Simulation summary

crystal, case, theory, calculated band gap [eV], experiment
LiCAF (LiCAF), biaxially strained by -0.75% in the (0001) plane, HSE06@PBE, 10.21, unstrained LiCaAlF6 (P-31c): optical gap = 11.07 eV (VUV absorption edge at 112 nm)